Calculated properties

[r2SCAN] Se4SnTi (Imma): volume = 25.3 Å³/atom
[PET-OMat-S (machine-learned potential)] ordered Zn0.75Hg0.25S0.25Te0.75 (P3m1): volume = 28.9 Å³/atom
[r2SCAN] tantalum carbide (P63/mmc): volume = 13.1 Å³/atom; vs measured: TaC (Fm-3m): volume 11.04 Å³/atom (diffraction)
[LDA] lead bromide (P63mc): volume = 32.2 Å³/atom; vs measured: PbBr2 (Pnma): volume 30.34 Å³/atom (diffraction)
[PBEsol] F6MnNaV (P42nm), +0.5% biaxial strain in the (001) plane: volume = 12.9 Å³/atom
[MACE-MPA-0 (machine-learned potential)] AgCuTi2 (P4mm): volume = 15.9 Å³/atom
[PBEsol] ordered Sc0.6Al0.4N (R-3m), -0.5% uniaxial strain along [0001]: volume = 10.0 Å³/atom
[PBE] CrB-type HfAl (Cmcm), at 5 GPa: volume = 18.3 Å³/atom
[PET-MAD-S 1.6 (machine-learned potential)] Ag2InSn (P4/mmm), +3% biaxial strain in the (001) plane: volume = 21.5 Å³/atom
[Tersoff (force field)] SiGe (I-4m2), -1.6% biaxial strain in the (001) plane: volume = 20.9 Å³/atom
[GFN1-xTB (tight binding)] CuAu-I Al0.5Ga0.5As: volume = 22.8 Å³/atom
[EAM (force field)] CoCuNi2 (P4mm), -3% biaxial strain in the (001) plane: volume = 10.9 Å³/atom
[PBEsol] protactinium tetrachloride (I41/amd): volume = 25.7 Å³/atom; vs measured: volume 26.25 Å³/atom (diffraction)
[rigid-ion Morse (force field)] Ba3O9Ti2Zr (P4mm), +1.5% biaxial strain in the (001) plane: volume = 13.8 Å³/atom
[rigid-ion Morse (force field)] anatase-type tin dioxide: volume = 13.2 Å³/atom; vs measured: SnO2 (P42/mnm): volume 11.92 Å³/atom (diffraction)
[r2SCAN] cubic LaCoO3 (Pm-3m), at 7.5 GPa: volume = 10.7 Å³/atom; vs measured: LaCoO3 (Pm-3m) at ambient pressure: volume 11.15 Å³/atom (diffraction)